Computed values

Mg5 Pd1 Sn1 in No. 123; r2SCAN; V/N: 21.1 Å³ per atom
thoreaulite (SnTa<sub>2</sub>O<sub>6</sub>); r2SCAN; V/N: 13.0 Å³ per atom; vs measured: SnTa2O6 (Cc): volume 12.85 Å³/atom (diffraction)
Ca1 O2 in No. 71; HSE06+BSE; binding energy of the first direct exciton: 2.006 eV; refractive index n at 589 nm with electron-hole interaction: 1.817; vs measured: Ca1 O2 (tetragonal, I4/mmm): refractive index 1.895 (at 589 nm)
Ag1 Cs3 K2 Sb2 in No. 166, -4.5% equibiaxial strain in (0001), other strain components zero; LDA; theoretical E<sub>g</sub> (direct): 1.355 eV
AsTeBr in P63mc; rev-vdW-DF2; calculated density: 5.403 g/cm3; mean nearest-neighbour distance: 2.836 angstrom; cell parameter a: 3.963 angstrom; average distance from the Te site to its 3 nearest neighbors: 2.796 angstrom
K2TlCl3 in Immm; DSH; theoretical E<sub>gap</sub>: 6.58 eV
La4 S1 Se5 in No. 6; PBEsol; S-wave velocity of the polycrystalline material: 2.160 km/s; θ<sub>D</sub> from elastic constants: 234.6 K
TiSiC2 in P63mc; rMS-RPBEl; V/N: 11.9 Å³ per atom
Al3 Ni2 Pd1 Rh3 Zn3 in No. 44; PBEsol; average DOS within approximately ±0.4 eV of the Fermi level: 0.402 states/eV per atom; maximum phonon frequency at Γ (simulation cell): 322.9 cm-1
Br6 Ca1 Cd1 In1 Na1 in No. 146; r2SCAN; V/N: 32.1 Å³ per atom
NSe in C2/c, at 0.5 GPa; HSE06+D3(BJ); lowest zone-center optical phonon frequency (negative if imaginary): 44.66 cm-1
C1 Ge1 Si3 Sn5 in No. 8, (001) biaxial strain, ε = -1.5%; rVV10; average DOS within approximately ±0.2 eV of the Fermi level: 0.064 states/eV per atom
CaSnSeTe in Pmm2, on the lattice of SrSnSeTe; r2SCAN; theoretical E<sub>g</sub> (direct): 0.820 eV
Co2 Ga1 Mg3 in No. 123; PBEsol (remark: doubtful); c lattice constant: 9.608 angstrom
B1 Cu1 Mg1 Rh2 in No. 123; PBEsol (remark: doubtful); average DOS within approximately ±0.2 eV of the Fermi level: 0.112 states/eV per atom
C1 O1 in No. 198; HSE06; theoretical E<sub>gap</sub>: 7.83 eV